First-principles data

[r²SCAN] ZrNb₇ (R3̄m, rhombohedral): average volume per atom = 18.6 Å^3/atom
[r²SCAN] Ag₃TeS (P1̄, triclinic): average volume per atom = 23.0 Å^3/atom
[r²SCAN] Tm2Ni4Ga3 (Cmce): E_f = -0.58 eV/atom
[r²SCAN] MnFe3Si4 (R3), interstitial N: single-atom nitrogen binding energy in the host = -1.77 eV, relaxation volume of one N interstitial = 9.8 Å3, change in total magnetic moment of the cell on adding one N atom = -0.90 Bohr magnetons
[r²SCAN] La₂Sn₂O₇ (Fd3̄m, cubic), (111) slab: surface energy = 1.35 J/m²
[r²SCAN, initial state alone] Pt3Ge2 (Pnma), element: Pt: mean initial-state Pt 4f7/2 core-level binding energy = 71.27 eV, maximum Pt 4f7/2 BE difference between sites (initial-state estimate) = 0.06 eV
[HSE06] BaSiO₃ (P2₁2₁2₁, orthorhombic): computed bandgap energy = 6.38 eV
[RPBE against the same mixture relaxed again] In₂GeTe (I4̄2d, tetragonal), compare: mixture: RPBE formation energy with respect to the mixture of competing phases = 0.0 meV/atom
[the study of a defect (r²SCAN, against HSE06's band edges)] GaN, Ga-site vanadium: defect formation energy at mid-gap under the most favorable growth conditions = 1.08 eV
[r²SCAN] Na₂₃Ba₆Ag (Fm3̄m, cubic), (100) slab: surface energy = 0.26 J/m²
[r²SCAN+rVV10] CdSnGeAsP (P1, triclinic): bulk elastic modulus = 62 GPa
[r²SCAN] Fe₆₄PdSi₆₃ (Pm3̄m, cubic): E_f = -0.26 eV/atom
[r²SCAN] Cu6GaO8 (Fm-3m): bulk elastic modulus = 156 GPa
[r²SCAN] Mg₂GeSiN₄ (I4̄, tetragonal): crystallographic density D_x = 3.83 g/cm3, signed distance to the hull of all other phases (positive above) = 32 meV/atom, cohesive energy (E_coh) = 4.91 eV/atom
[an estimate of Ce³⁺'s light (r²SCAN+U ΔSCF and a learned potential's force constants)] NaYI₄ (P2/m, monoclinic): estimated Stokes shift of the Ce³⁺ emission = 0.17 eV, predicted full width at half maximum of each of the two Ce³⁺ emission sub-bands at room temperature = 156 meV
[r²SCAN+rVV10] PbTi₂O₆ (C2/m, monoclinic), (101̄) slab: ionization energy = 7.33 eV
[r²SCAN] Zr₄MnCu (P4/mcc, tetragonal), (100) slab: E_vac − E_F = 3.65 eV
[r²SCAN] Ni₅ZrO₄(BO₃)₂ (Pnma, orthorhombic): bulk elastic modulus = 181 GPa
[r²SCAN] CoIr₅ (Cmmm, orthorhombic): elongation of the crystal's equilibrium form = 1, Wulff shape flatness = 1, Wulff-averaged surface energy = 2.57 J/m², formation energy of a 5 nm nanoparticle = 0.304 eV/atom
[HSE06] Sr₇Al₁₂ZrO₂₄Se₂ (Cm, monoclinic): computed bandgap energy = 0.53 eV
[a search for surface states (r²SCAN+rVV10)] Tl₂HgSiSe₄ (I4̄2m, tetragonal) (remark: may differ on a face or cut of like energy): computed in-gap extent of unoccupied surface states below the bulk CBM = 0.00 eV, computed energy by which filled surface states extend into the bandgap = 0.00 eV, computed energy range of the band gap covered by surface states = 0.00 eV
[HSE06] CuMgInTe₃ (C222₁, orthorhombic): computed direct band gap = 1.50 eV
[r²SCAN] Ca₃Nb₄O₁₂F₂ (R3̄m, rhombohedral): bulk elastic modulus = 135 GPa
[r²SCAN, with the LDA for the positron] Cu2Sb-type MnAlGe (P4/nmm, tetragonal): defect-free positron lifetime τ_bulk = 162 ps
[r²SCAN] In₃AlP₄ (P4̄3m, cubic): G-modulus = 38 GPa, Young's modulus (Y) = 97 GPa
[PBEsol] WMo (Cmmm, orthorhombic): E_f = 0.00 eV/atom
[r²SCAN+rVV10] ThNBr (P4/nmm, tetragonal): E_f = -2.27 eV/atom
[r²SCAN] Th3P4-type Ce₃S₄: crystallographic density D_x = 5.57 g/cm3, signed distance to the hull of all other phases (positive above) = -2 meV/atom, cohesive energy (E_coh) = 5.79 eV/atom, DOS at E_F = 0.93 per eV per atom; vs expt.: density = 5.68 g/cm³ (cubic, theoretical density), cohesive energy = 987.7 kcal/mol, or 6.1187 eV per atom
[r²SCAN (on a learned potential's structures, which DFT didn't relax again where its forces were small, with any size correction from that potential's own relaxations)] Sr2CaWO6 (P21/c): 3D migration barrier of interstitial H = 0.554 eV
[r²SCAN] Lu2ReC2 (Pnma): average volume per atom = 15.4 Å^3/atom
[PBE0] FeAl₈Si₇O₂₈ (P1, triclinic): computed bandgap energy = 3.02 eV
[r²SCAN] C15 ZrMo2 (Fd-3m), (311) surface: surface energy = 2.73 J/m²